Simulation summary

[HSE06] trigonal Mg4Zn2S3Te3 [No. 156]: cell volume per atom = 26.5 Å³/atom
[SevenNet-l3i5 (machine-learned potential)] ScZr4TiGe4 [P4/m]: cell volume per atom = 19.3 Å³/atom
[LDA] orthorhombic Mg4Sn3 [No. 71], at 1 GPa: cell volume per atom = 22.4 Å³/atom
[r2SCAN+D4] hexagonal Li3N (trilithium nitride) [No. 191], +2% biaxial strain in the (0001) plane: cell volume per atom = 11.2 Å³/atom [experimental value: unstrained Li3N (P6/mmm): volume = 11.36 Å³/atom (diffraction)]
[rev-vdW-DF2] orthorhombic PbSnSe2 [No. 38], +2% uniaxial strain along [010]: cell volume per atom = 28.0 Å³/atom
[r2SCAN] Sr2HfPbO6 [R3] (remark: doubtful): cell volume per atom = 14.2 Å³/atom
[WC] rhombohedral Mg2ScVO6 [No. 146]: cell volume per atom = 10.5 Å³/atom
[r2SCAN] Y2Ga2Ge2N [I4/mmm]: cell volume per atom = 18.8 Å³/atom
[HSE06] B2 LaIn: cell volume per atom = 30.9 Å³/atom
[r2SCAN] CuSn2Te3 [Immm], +2.4% uniaxial strain along [100]: cell volume per atom = 27.9 Å³/atom
[PET-MAD-S 1.6 (machine-learned potential)] rhombohedral BaPb3 [No. 166], +1.5% uniaxial strain along [0001]: cell volume per atom = 34.6 Å³/atom
[PBEsol] rhombohedral PuGa [No. 166] (remark: not the ground state): cell volume per atom = 18.5 Å³/atom